Mo5HfCN5 (P3m1) (under biaxial strain of -4.5% in the (11-20) plane, other dimensions fixed) was studied in r2SCAN, where its mean distance to the nearest neighbour equals 2.114 Å, its shortest distance from C to its first shell of neighbours equals 2.105 Å and its longest distance from C to its first shell of neighbours equals 2.132 Å.

Within LDA, Na6AsPO8 (P23) (remark: doubtful: it includes the strain energy of another functional's geometry) is found to have an energy of formation of -2.13 eV per atom.

Within PBE, Sn2PbBaO6 (P4/mmm) (-1.6% isotropic strain within the (001) plane) is found to have a volume of 14.1 Å³ per atom.

HfZr3O8 (C222) (+1.5% biaxial strain in the (100) plane) was studied in PBE, where its mean electron mass equals 0.67 electron masses.

Within LDA+U, CrMnBa2O6 (P4/mmm) (remark: not the ground state) is found to have a calculated band gap of 0.00 eV.

Experiment gives ZnSe (F-43m) a volume of 22.55 Å³/atom (diffraction). Within PET-OMat-S+D3(BJ) (machine-learned potential), zinc-blende ZnSe (F-43m) is found to have a volume of 22.7 Å³ per atom.

Within HSE06, Fe2PO5 (Imma) is found to have a net moment of 0.00 μB per atom.

MgGeSn2O6 (R3) was studied in LDA+U (remark: doubtful), where its mean electron mass equals 1.43 electron masses.

Within PBE, Pt5CoFe2 (P4/mmm) is found to have a density of states within about 0.2 eV of the Fermi level of 0.759 states/eV per atom, a spin polarisation near the Fermi level of -21.90 % and a largest spin moment on one atom of 3.061 μB.

ordered In0.25Al0.75N (P3m1) (P = 8 GPa) was studied in r2SCAN+D3(BJ)-ATM (remark: without LO-TO splitting), where its top optical phonon equals 877 cm⁻¹.

Within PBEsol, ordered In0.25Ga0.25Al0.5Sb (P1) (ordered P1 structure with 54% unlike-atom pairs) is found to have a hole mass (harmonic mean over directions) of 0.085 m_e and an energy relative to the Cm order with 46% unlike pairs of 1.748 meV/atom.

When unstrained Gd2O3 (Ia-3) is measured, the highest zone-centre phonon is 569 cm⁻¹ (powder, Raman). A-Gd2O3 (-3% strain applied along the [1-100] axis) was studied in rigid-ion Morse (force field) (remark: without LO-TO splitting), where its top optical phonon equals 493 cm⁻¹.